Calculated properties

[CHGNet 0.3.0 (machine-learned potential)] cerium telluride (CeTe) (Fm-3m, no. 225), ε_biax = -0.75% in the (001) plane: atomic volume = 31.8 Å³ per atom; vs experiment: unstrained CeTe (Fm-3m): volume = 31.95 Å³/atom (diffraction)
[DFT-PBEsol] rubidium copper vanadium nitride (RbCuVN2) (P-4m2, no. 115): atomic volume = 15.7 Å³ per atom
[DFT-PBE] hafnium zirconium molybdenum nitride (Hf2ZrMoN4) (Pmm2, no. 25): atomic volume = 11.5 Å³ per atom
[CHGNet 0.3.0 (machine-learned potential)] WGeSi2O8 (Pm): atomic volume = 9.4 Å³ per atom